When unstrained Ge (Fd-3m) is measured, the volume is 22.63 Å³/atom (298 K, diffraction). We ran SevenNet-l3i5 (machine-learned potential) on hexagonal-diamond Ge (P63/mmc) (+1.5% biaxial strain in the (0001) plane) and found that its volume is 24.3 Å³ per atom. We ran PET-MAD-S 1.6 (machine-learned potential) on monoclinic Zr2TiN3 (C2/m, No. 12) (-2.4% uniaxial strain along [010]) and found that its volume is 11.2 Å³ per atom. We ran MACE-MPA-0 (machine-learned potential) on rhombohedral Ag2HfWS6 (R3, No. 146) and found that its volume is 20.1 Å³ per atom. We ran PBEsol on cubic La2ScRuO6 (Fm-3m, No. 225) and found that its volume is 12.5 Å³ per atom. Experimentally, unstrained SiC (R3m) has a volume of 10.33 Å³/atom (diffraction). When orthorhombic SiC (Imm2, No. 44) (-3% biaxial strain in the (001) plane) is calculated with PBE, the volume is 10.5 Å³ per atom. When monoclinic Ta2TiVC4 (C2/m, No. 12) (+2.4% uniaxial strain along [010]) is calculated with PBEsol, the volume is 10.3 Å³ per atom. When BiSeBr (Pnma) is calculated with PBE+D3(BJ), the volume is 29.2 Å³ per atom. We ran AM05 on trigonal AlGa3N4 (P3m1, No. 156) (-0.75% uniaxial strain along [11-20]) and found that its volume is 11.2 Å³ per atom. We ran optB88-vdW on monoclinic WSeTe (Pm, No. 6) and found that its volume is 24.7 Å³ per atom. In the lab, unstrained BaTiO3 (Pm-3m) shows a volume of 13.14 Å³/atom (298 K, diffraction). We ran rigid-ion Morse (force field) on cubic BaTiO3 (-0.8% biaxial strain in the (001) plane) and found that its volume is 12.7 Å³ per atom. When monoclinic VCuBr2F (P2/m, No. 10) is calculated with r²SCAN, the volume is 20.5 Å³ per atom. When monoclinic CaSn2CdO4 (Pm, No. 6) (at 1.5 GPa) is calculated with LDA, the volume is 16.9 Å³ per atom. In the lab, unstrained SrSi2 (P4332) shows a volume of 23.04 Å³/atom (diffraction). When alpha-SrSi2 (-3% biaxial strain in the (111) plane) is calculated with r²SCAN, the volume is 22.3 Å³ per atom. In experiments on Ag (Fm-3m), the volume is 17.06 Å³/atom (diffraction). When Ag is calculated with EAM (force field), the volume is 17.1 Å³ per atom. We ran PBE on rhombohedral HfWCN (R3m, No. 160) and found that its volume is 11.2 Å³ per atom. We ran GFN1-xTB (tight binding) on orthorhombic AlB3N4 (Pmm2, No. 25) (at 2 GPa) and found that its volume is 10.2 Å³ per atom. We ran PBE on rhombohedral NiCu3 (R-3m, No. 166) and found that its volume is 11.6 Å³ per atom. When cubic RbPbBr3 (Pm-3m, No. 221) (at 2 GPa) is calculated with MACE-MPA-0 (machine-learned potential), the volume is 39.5 Å³ per atom. When monoclinic Bi2TiWO8 (C2, No. 5) (+1.2% uniaxial strain along [010]) is calculated with PBE, the volume is 13.4 Å³ per atom. Measurements on unstrained AgCl (Fm-3m) find a volume of 21.33 Å³/atom (diffraction). When rock-salt AgCl (Fm-3m) (+1.5% biaxial strain in the (110) plane) is calculated with PBE, the volume is 22.2 Å³ per atom. Measurements on unstrained Se (P3221) find a volume of 27.10 Å³/atom (diffraction). We ran r2SCAN+D3(BJ) on trigonal Se (P3_121, No. 152) (-1.5% biaxial strain in the (0001) plane) and found that its volume is 26.0 Å³ per atom. Experimentally, Mg2Ni (P6222) at ambient pressure has a volume of 17.25 Å³/atom (diffraction). We ran EAM (force field) on hexagonal Mg2Ni (P6_222, No. 180) (at 10 GPa) (remark: doubtful: it relaxed to a cell whose proportions differ from the given one's by over 8%) and found that its volume is 17.0 Å³ per atom. We ran r²SCAN on cubic ZrCoBi (F-43m, No. 216) (+1.5% biaxial strain in the (110) plane) and found that its volume is 20.1 Å³ per atom. As measured, LiInS2 (Pna21) has a volume of 22.43 Å³/atom (diffraction). When LiInS2 (R3m) is calculated with PBE, the volume is 23.4 Å³ per atom.